DFT results

t-elemental selenium, (10$\bar{1}$0) biaxial strain, ε = -2.25% | HSE06+D3 | theoretical lowest direct bandgap: 2.693 eV; vs expt.: unstrained Se (P3221): smallest direct gap = 1.95 eV (at an unstated temperature)
YZrTe (No. 129) | DFT-LDA | electronic density of states near the Fermi level (within about 0.2 eV): 0.545 states/eV per atom